Simulation summary

formula, symmetry, system, theory, remark, result, lab value
Hf3Rh2CuGaAl2, Cm, -, HSE06, -, density of states within about 0.4 eV of the Fermi level 0.246 states/eV per atom, -
HgGeSe, Pmn21, "(100) surface, 11.6 Å film", HSE06, -, electron affinity 4.23 eV, -
W2Cr, I4/mmm, -, r²SCAN, -, density of states within about 0.2 eV of the Fermi level 0.492 states/eV per atom; mean Fermi velocity 6.207 10⁵ m/s, -
RhEuSi3, I4mm, -, PBEsol, -, lattice constant a 4.163 Å; lattice constant c 9.817 Å; density 6.621 g/cm³; mean distance to the nearest neighbour 2.484 Å; shortest distance between two atoms 2.339 Å, -
ZnGeSe, P3m1, -, LDA, -, volume 18.6 Å³ per atom, -
PdSeI2, P-1, "(110) surface, film 10.7 angstroms in thickness", r²SCAN, -, calculated smallest direct gap 0.861 eV, -
BaSrPt8B2, P6/mmm, "neutral Pt vacancy (13-fold site), 36-atom cell, from the pure elements", r²SCAN+D3(BJ), doubtful: it includes the strain energy of another functional's geometry, formation energy 2.02 eV, -
Ga3Zn3Hf, R-3m, -, vdW-DF3-opt2, doubtful: it includes the strain energy of another functional's geometry, formation energy -0.18 eV per atom, -
Mo4Ti2Si5, C2/c, "neutral antisite Ti on the Si sublattice (next to 4 Mo, 2 Si and 4 Ti), periodic cell with 44 atoms", HSE06, -, density of states within about 0.4 eV of the Fermi level 0.441 states/eV per atom, -
Zn3CoTi4, P4/mmm, "(110) surface, film 6.4 angstroms in thickness", r²SCAN, -, net magnetic moment 0.40 μB per atom, -
antiperovskite InTi3N, -, "Ti-site Si, sublattice concentration 1/24", optB88-vdW, -, largest spin moment on one atom 0.002 μB, -
AgAl3, P4/nmm, "(110) surface, 4.1 Å film", r²SCAN, -, work function 4.48 eV, -
Cu5Ta, P4/mmm, "(110) surface, film 3.8 angstroms in thickness", LDA, -, density of states within about 0.2 eV of the Fermi level 0.747 states/eV per atom, -
Sc8C3Se4O, R-3m, "neutral Sc vacancy (next to 3 C), periodic cell with 32 atoms", HSE06, -, density of states within about 0.4 eV of the Fermi level 0.110 states/eV per atom, -
RuMn4Nb5, P4/mmm, -, MACE-MPA-0 (machine-learned potential), -, formation energy -0.16 eV per atom, -
Ga2InAg, P4/mmm, "Ag-site Zn, sublattice concentration 1/8", HSE12s, -, density of states within about 0.4 eV of the Fermi level 0.328 states/eV per atom, -
V4Ta3HfC8, Pm, "vanadium-site W (site 2 of 4), sublattice concentration 1/8", PBEsol, -, density of states within about 0.4 eV of the Fermi level 0.409 states/eV per atom, -
InAl4P3Sb2, R3m, "(11-20) surface, 4.1 Å film", WC, doubtful: it includes the strain energy of another functional's geometry, surface energy 0.59 J/m², -
VCo, P63/mmc, "(10-10) surface, film 8.1 angstroms in thickness", r²SCAN, doubtful, work function 4.28 eV, -
La6Ir2PtNi, R3, "Au substituting for Pt, 1 in 4", PBEsol, -, density of states within about 0.4 eV of the Fermi level 0.782 states/eV per atom, -
CoNi2, C2/c, -, MACE-MPA-0 (machine-learned potential), -, volume 11.0 Å³ per atom, -
Pd2RhV2, I4/mmm, "(110) surface, film 3.8 angstroms in thickness", r²SCAN+SOC, -, calculated band gap 0.00 eV, -
NiCo2Ti2Si4, P-3m1, -, r²SCAN, -, lattice constant a 3.809 Å; lattice constant c 9.815 Å, -
BaHo2PdO5, P4/mbm, -, PBEsol, -, lattice constant a 6.463 Å; lattice constant c 5.811 Å; density 8.944 g/cm³; mean distance to the nearest neighbour 2.177 Å; shortest distance between two atoms 1.979 Å, "a = 6.522, c = 5.855 Å (diffraction)"
Mo2WTaC4, P3m1, "C-site P (next to 3 Ta and 3 W), sublattice concentration 1/16", HSE12, -, density of states within about 0.4 eV of the Fermi level 0.215 states/eV per atom, -
Rh6Mn4InLi, I4/mmm, -, r²SCAN, -, volume 14.2 Å³ per atom, -
In4PtSc5, P4/mmm, "(110) surface, film 9.2 angstroms in thickness", HSE12s, -, calculated band gap 0.00 eV, -
Ir4Cr, -, "slab model of the (110) surface, film thickness ~8 Å, {210}-oriented with respect to the parent cubic axes, Co in place of the outermost Ir", PBEsol+SOC, -, work function 4.78 eV, -
Zn3HgSe2Te2, R3m, "Zn-site Cd (site 2 of 3), sublattice concentration 1/12", HSE06, -, substitution energy 0.00 eV, -
InMgSr4Ba2, P4mm, -, LDA, -, density of states within about 0.4 eV of the Fermi level 1.015 states/eV per atom, -
FeB-type zirconium monogermanide, -, "Zr-site Hf, sublattice concentration 1/16", HSE06, -, substitution energy 0.40 eV, -
In3Sr7O2, P2/m, "In-site Zn (next to 2 In and 10 Sr), sublattice concentration 1/6", r²SCAN+SOC, doubtful: it includes the strain energy of another functional's geometry, substitution energy 1.25 eV, -